DFT results

Mo₂SSe₇W₂ in #6 / HSE06@PBE / calculated widest gap near the Fermi level: 1.315 eV / calculated gap between filled and empty levels: 1.315 eV
wurtzite InP in P63mc, (10-10) surface, 7.3 Å film / GGA-PBE / surface energy: 0.49 J/m²; vs measured: InP (F-43m): surface energy 0.86 J/m² (single crystal, (110) face, indentation bend fracture)
AsP₃Sc₄ in #221 / PET-OMat-S (machine-learned potential) / shear modulus (Hill average): 57.38 GPa / Young's modulus (Hill average): 142.7 GPa / highest zone-centre vibration of the computed cell: 290.0 cm⁻¹ / energy of mixing from ScAs and ScP in the Fm-3m structure: 9.342 meV/atom / Poisson's ratio (Hill average): 0.243 / longitudinal speed of sound in a polycrystal: 6.723 km/s
BiSbSnTe₄ in #160, 2D slab, 1 layer / LDA (remark: doubtful) / electron affinity: 4.53 eV
AsNbPTa in #44, (1 0 0) surface plane, 5.0 Å film / GGA-PBEsol / surface energy: 2.71 J/m²
Mg₂Na₂PSb in #8 / HSE03 / calculated band gap: 0.85 eV
CWZr in #156, (112̄0) surface plane, 4.7 Å film / GGA-PBEsol / work function: 3.40 eV
HfSi₄Ti in #38, (0 1 0) surface plane, 3.6 Å film / GGA-PBEsol / mean distance to the nearest neighbour: 2.493 Å / distance between the film's outermost nuclei: 3.257 Å / shortest distance between two atoms: 2.406 Å
AlInSe₃ in #161 / GGA-PBEsol / lattice constant a: 6.643 Å / lattice constant c: 17.76 Å / density: 5.559 g/cm³ / mean distance to the nearest neighbour: 2.560 Å / shortest distance between two atoms: 2.534 Å
Mo2WO9 in Cmmm / PET-OMat-S (machine-learned potential) / highest zone-centre vibration of the computed cell: 908.2 cm⁻¹
C₅Hf₂Si₃ in #8, vanadium on the Hf site (site 1 of 2), 1 in 6 / r²SCAN / calculated widest gap near the Fermi level: 0.397 eV / calculated gap between filled and empty levels: 0.000 eV
GeSiO4 in Cmmm, N substituting for O (next to 1 Ge and 2 Si), under +2% of biaxial strain in the (001) plane ({001} on the underlying tetragonal axes), 25% N / GGA-PBEsol / lattice constant a: 6.183 Å / lattice constant b: 6.252 Å / lattice constant c: 2.829 Å / mean distance from the doped site to its 3 nearest neighbours: 1.880 Å / change in volume per atom: 2.148 %
Na₉P₂Sb in #71 / revPBE+D3 / volume: 22.9 Å³ per atom
CuLaOSb in #129, (1 0 1) surface plane, 7.6 Å film / PBE+D3(BJ) (remark: doubtful: it includes the strain energy of another functional's geometry) / surface energy: 0.93 J/m²
AlIn₃P₂Sb₂ in #8 / PET-MAD-S 1.6 (machine-learned potential) / volume: 28.6 Å³ per atom
GaAlN2 in Pmn21 / HSE06@PBE / calculated smallest direct gap: 4.282 eV
PdNi3 in Pmmm / GGA-PBEsol / magnetic moment: 0.56 μB per atom; vs measured: Ni0.75Pd0.25 (alloy, Fm-3m): saturation moment per atom 0.59 μB
CdO₃Sn in #12 / PBE+D3 / formation energy: -1.30 eV per atom
SeSnTe, 2D slab / RPBE+D3 / density of states within about 0.4 eV of the Fermi level: 0.270 states/eV per atom
BiIn3O6 in R3, Pb substituting for In (site 3 of 3), 1 in 9 / GGA-PBE / calculated widest gap near the Fermi level: 1.101 eV / calculated gap between filled and empty levels: 0.037 eV
HfO₂, (101)-oriented film, about 9 Å thick / GGA-PBEsol / ionization energy: 6.81 eV
tetragonal BaO₂ / r²SCAN / formation energy: -2.09 eV per atom; vs measured: formation enthalpy -634.3 kJ/mol (single crystal, 298 K)
AlGaNP in #25, neutral Nᵢ, 32-atom cell / GGA-PBEsol / largest shift of a host atom: 0.773 Å
stishovite (O₂Si) in #136, (1 1 0) surface plane, 14.8 Å film / non-SCC DFTB (tight binding) / surface energy: 0.66 J/m²; vs measured: O2Si (amorphous): mean surface energy 0.26 J/m² (296 K, total surface energy, anhydrous, heat of solution)
Se in #152, neutral V(Se), 27-atom cell / HSE (remark: doubtful: a missing or small moment may come from starting with too little spin, or none) / calculated widest gap near the Fermi level: 0.565 eV / calculated gap between filled and empty levels: 0.000 eV / net spin moment of the cell: 0.000 μB / largest spin moment on one atom: 0.000 μB; vs measured: undoped Se (hexagonal selenium, P3121): band gap 1.8 eV (quoted experimental value)
CsCl-type CsI in #221 / HSEsol / calculated widest gap near the Fermi level: 4.521 eV / calculated gap between filled and empty levels: 4.521 eV; vs measured: band gap 6.1 eV (CsCl type, mostly low-temperature values)
Mg3ZnO4 in Pm-3m / r²SCAN / density: 4.461 g/cm³ / mean distance to the nearest neighbour: 2.111 Å / lattice constant a: 4.223 Å / mean distance from Zn to its 6 nearest neighbours: 2.111 Å / mean distance from Mg to its 6 nearest neighbours: 2.111 Å
BC₅Li in #38, (0 1 0) surface plane, 7.6 Å film / RPBE / calculated band gap: 0.69 eV
OTi in #189 / GGA-PBE (remark: doubtful) / density of states within about 0.2 eV of the Fermi level: 0.123 states/eV per atom
Se₄VZr in #7, neutral v(Se) (site 1 of 4), 24-atom cell / GGA-PBEsol / mean outward shift of the defect site's first shell of neighbours: 0.149 Å / largest shift of a host atom: 0.240 Å
Sr2HfZrO6 in I4/m, (100) surface, 5.7 Å film / optB88-vdW / calculated band gap: 3.91 eV
tetragonal WSi2 in I4/mmm, (001) surface, 15.6 Å film / GGA-PBEsol / density of states within about 0.2 eV of the Fermi level: 0.363 states/eV per atom